First-principles data

BeHg2Zn2Se5 (space group I-4m2) by HSE06 => lowest optical phonon at the zone centre (negative if imaginary) 26.98 cm⁻¹
Ti2MoSi (space group Ama2) by PBEsol => elastic Debye temperature 477.4 K
Y4AsP2Se (space group P2/m) by BEEF-vdW => volume 23.6 Å³/atom
Rb3TeF (space group Pm-3m) by PET-OMAD-S (machine-learned potential) => lowest optical phonon at the zone centre (negative if imaginary) 45.01 cm⁻¹
monteponite (cadmium oxide), biaxial ε∥ = -0.75%, (110) plane by rev-vdW-DF2 (remark: without LO-TO splitting) => highest zone-center phonon 278 cm-1 [experiment: unstrained CdO (rocksalt, Fm-3m): highest zone-centre phonon 262 cm⁻¹ (infrared measurements)]
CaAuO2 (space group C2/m) by PET-OMAD-S (machine-learned potential) (remark: without LO-TO splitting) => highest zone-center phonon 584 cm-1
Hf2TiS3Se2Te (space group Cm) by r²SCAN+D3(BJ) => density 6.073 g/cm³, mean distance to the nearest neighbour 2.542 Å, lattice constant a 14.23 Å, lattice constant b 3.632 Å, lattice constant c 8.711 Å, β of the conventional cell 107.1 °
Zn4GaSi (space group Pmmm) by PBEsol => density of states within about 0.2 eV of the Fermi level 0.315 states/eV per atom, Drude plasma energy (mean over directions) 10.54 eV, resistivity times mean free path, ρλ (mean over directions) 6.334 10⁻¹⁶ Ω m²